Calculated properties

LDA predicts that V2Al3 in P4/m has a near-Fermi-level density of states (DOS, window half-width ≈ 0.4 eV) of 0.734 states/eV per atom. AM05 predicts that a neutral Cu vacancy (next to 8 Al and 3 Ru) in RuCoCu2Al6 in P3m1 (40-atom cell) has a near-Fermi-level density of states (DOS, window half-width ≈ 0.4 eV) of 0.422 states/eV per atom. GGA-PBEsol predicts that the Mg_Pt defect in Cr3Si-type Ti3Pt (1 out of 8) has a near-Fermi-level density of states (DOS, window half-width ≈ 0.4 eV) of 1.221 states/eV per atom. r²SCAN predicts that MnRhAs in P63mc has a near-Fermi-level density of states (DOS, window half-width ≈ 0.4 eV) of 0.403 states/eV per atom, a spin polarization around the Fermi energy of 13.48 % and a highest spin magnetic moment among all atomic sites of 3.944 Bohr magnetons. Experimentally, MnRhAs (hexagonal Fe2P-type, P-62m) has an ordered moment of 3.55 μB (for Mn, 6 K, neutron diffraction). r²SCAN predicts that orthorhombic Hf2Ag5Au3 in No. 38 has a near-Fermi-level density of states (DOS, window half-width ≈ 0.4 eV) of 0.481 states/eV per atom and an enthalpy of mixing ΔH_mix from the I4/mmm end members HfAu4 and HfAg4 of -5.783 meV/atom. optB88-vdW predicts that a neutral Se vacancy in TaMo3S7Se in P3m1 (48-atom cell) has a near-Fermi-level density of states (DOS, window half-width ≈ 0.4 eV) of 0.241 states/eV per atom. GGA-PBEsol gives the Ru_Ti defect in γ-TiAl in No. 123 (12.5% Ru substitution) a near-Fermi-level density of states (DOS, window half-width ≈ 0.4 eV) of 0.863 states/eV per atom. GGA-PBEsol gives Au substituting for Pt (site 1 of 3) in Na3Pt10Si5 in R32 (1 in 20) a near-Fermi-level density of states (DOS, window half-width ≈ 0.4 eV) of 0.310 states/eV per atom. MVS predicts that monoclinic Pt4SSe4Te3 in No. 6 has a near-Fermi-level density of states (DOS, window half-width ≈ 0.4 eV) of 0.241 states/eV per atom. r²SCAN predicts that tetragonal Au5Ag in No. 123 has a near-Fermi-level density of states (DOS, window half-width ≈ 0.4 eV) of 0.279 states/eV per atom. WC gives the N_S defect in hexagonal Sc2S in No. 186 (1 out of 8) (remark: doubtful: the average over energy may be far from the value at the Fermi level itself, and can even change the other way) a near-Fermi-level density of states (DOS, window half-width ≈ 0.4 eV) of 0.908 states/eV per atom. HSE predicts that orthorhombic Sc3Ag2RhGe3 in No. 38 has a near-Fermi-level density of states (DOS, window half-width ≈ 0.4 eV) of 0.362 states/eV per atom. HSE12 gives cubic Zr3Sn in No. 221 a near-Fermi-level density of states (DOS, window half-width ≈ 0.4 eV) of 0.700 states/eV per atom. r2SCAN+rVV10 gives a neutral H interstitial in SrAcFeO4 in I4mm (35-atom cell) a near-Fermi-level density of states (DOS, window half-width ≈ 0.4 eV) of 0.239 states/eV per atom, a spin polarization around the Fermi energy of -84.30 %, a total spin moment per cell of 23.73 Bohr magnetons and a highest spin magnetic moment among all atomic sites of 3.866 Bohr magnetons. r2SCAN+D3(BJ) gives Sb substituting for Ta (next to 3 S and 3 Se) in Ta2Mo2S5Se3 in P3m1 (1 in 6) a near-Fermi-level density of states (DOS, window half-width ≈ 0.4 eV) of 0.315 states/eV per atom. BEEF-vdW predicts that rhombohedral Au6CuIn3 in No. 148 has a near-Fermi-level density of states (DOS, window half-width ≈ 0.4 eV) of 0.311 states/eV per atom. r²SCAN predicts that the Si_Ga defect in tetragonal Cu2MnGaSe4 in No. 121 (1 out of 4) has a near-Fermi-level density of states (DOS, window half-width ≈ 0.4 eV) of 0.338 states/eV per atom, a spin polarization around the Fermi energy of 62.12 %, a total spin moment per cell of 17 Bohr magnetons and a highest spin magnetic moment among all atomic sites of 4.198 Bohr magnetons. r²SCAN predicts that the Ti_Cr^× defect in rhombohedral Ti3CrN4 in No. 166 (32 atoms per supercell) has a near-Fermi-level density of states (DOS, window half-width ≈ 0.4 eV) of 0.390 states/eV per atom, a spin polarization around the Fermi energy of -6.21 %, a total spin moment per cell of 5.662 Bohr magnetons and a highest spin magnetic moment among all atomic sites of 2.318 Bohr magnetons. GGA-PBEsol predicts that the V_Hf^× defect (site 1 of 3) in triclinic Hf3Zr4CN6 in No. 1 (28 atoms per supercell) has a near-Fermi-level density of states (DOS, window half-width ≈ 0.4 eV) of 0.249 states/eV per atom. r2SCAN+SOC predicts that the N_C defect in tetragonal YRu2Zn2C in No. 123 (1 out of 4) has a near-Fermi-level density of states (DOS, window half-width ≈ 0.4 eV) of 0.407 states/eV per atom. r2SCAN+SOC predicts that the Nb_Hf defect in tetragonal Hf4AlP in No. 97 (1 out of 16) has a near-Fermi-level density of states (DOS, window half-width ≈ 0.4 eV) of 0.416 states/eV per atom. WC gives the Hf_Ta defect in tetragonal TaRuPd2 in No. 123 (1 out of 8) a near-Fermi-level density of states (DOS, window half-width ≈ 0.4 eV) of 0.703 states/eV per atom. HSE predicts that the V_Ca^× defect (next to 12 Al, 3 Ca and 1 Y) in trigonal Ca3YAl8 in No. 156 (36 atoms per supercell) has a near-Fermi-level density of states (DOS, window half-width ≈ 0.4 eV) of 0.427 states/eV per atom. r2SCAN-L gives the Cd_Pd defect in B2 PdAl in No. 221 (1 out of 16) a near-Fermi-level density of states (DOS, window half-width ≈ 0.4 eV) of 0.321 states/eV per atom. mTASK predicts that the V_C^× defect in orthorhombic CrMn2C in No. 63 (24 atoms per supercell) has a near-Fermi-level density of states (DOS, window half-width ≈ 0.4 eV) of 0.847 states/eV per atom. vdW-DF-cx gives tetragonal Ti2Pt2NiCuAl2 in No. 115 a near-Fermi-level density of states (DOS, window half-width ≈ 0.4 eV) of 0.622 states/eV per atom. r2SCAN+rVV10 gives the Ti_Hf defect (site 1 of 2) in rhombohedral CaHf4S8 in No. 166 (1 out of 8) a near-Fermi-level density of states (DOS, window half-width ≈ 0.4 eV) of 0.337 states/eV per atom. HISS gives Pt substituting for Ni in PdNiGe in P4/nmm (1 in 8) a near-Fermi-level density of states (DOS, window half-width ≈ 0.4 eV) of 0.129 states/eV per atom. HSE gives the P_Te defect (site 2 of 5) in tetragonal La4SbTe7 in No. 115 (1 out of 14) a near-Fermi-level density of states (DOS, window half-width ≈ 0.4 eV) of 0.151 states/eV per atom. HSE predicts that the Li_Cu defect in cubic TaCo4Cu in No. 216 (1 out of 4) has a near-Fermi-level density of states (DOS, window half-width ≈ 0.4 eV) of 0.355 states/eV per atom, a spin polarization around the Fermi energy of -4.32 %, a total spin moment per cell of 25.02 Bohr magnetons and a highest spin magnetic moment among all atomic sites of 1.998 Bohr magnetons. r²SCAN gives the C_i^× defect in tetragonal Ti4TaC4 in No. 87 (36 atoms per supercell) a near-Fermi-level density of states (DOS, window half-width ≈ 0.4 eV) of 0.288 states/eV per atom. r²SCAN gives the V_Sb^× defect in monoclinic La4SbN2 in No. 11 (28 atoms per supercell) a near-Fermi-level density of states (DOS, window half-width ≈ 0.4 eV) of 0.680 states/eV per atom.